infinite-layer SrCuO2 (P4/mmm), +1.5% uniaxial strain along [001], other dimensions held | HSE06 hybrid DFT | computed band gap 0.00 eV; vs expt.: unstrained SrCuO2 (Cmcm): band gap = 1.42 eV (single crystal, 300 K, polarized absorption)
AgCoO2 (R-3m) | DFT (PBEsol) | volume 10.4 Å³/atom
Ni1 Sn4 (P3_121) | HSE06 hybrid DFT | density of states within about 0.4 eV of the Fermi level 0.365 states/eV per atom
Ag1 Au2 Ca3 Tl3 (P-62m), +1.5% biaxial strain parallel to (0001) | r2SCAN meta-GGA | lattice constant a 8.258 Å | lattice constant c 3.804 Å | density 9.130 g/cm³ | mean distance to the nearest neighbour 3.033 Å | shortest distance from Ca to its first shell of neighbours 3.158 Å | longest distance from Ca to its first shell of neighbours 3.804 Å
Cl6 In1 Tl1 (R-3) | r2SCAN+rVV10 | mean electron effective mass 0.46 m_e
ordered As2S1.5Te1.5, 2D sheet | DFT (PBEsol) | mean electron effective mass 0.26 m_e
Hf6 Pb2 Rh1 (P-62m), [0001] axis strained uniaxially by -1% | r2SCAN meta-GGA | volume 21.5 Å³/atom
Cd1 Co1 O2 (P4/nmm) | r2SCAN meta-GGA (remark: not the ground state) | density 7.427 g/cm³ | mean distance to the nearest neighbour 2.078 Å | lattice constant a 3.197 Å | lattice constant c 8.897 Å | mean distance from the Co site to its 6 nearest neighbours 2.192 Å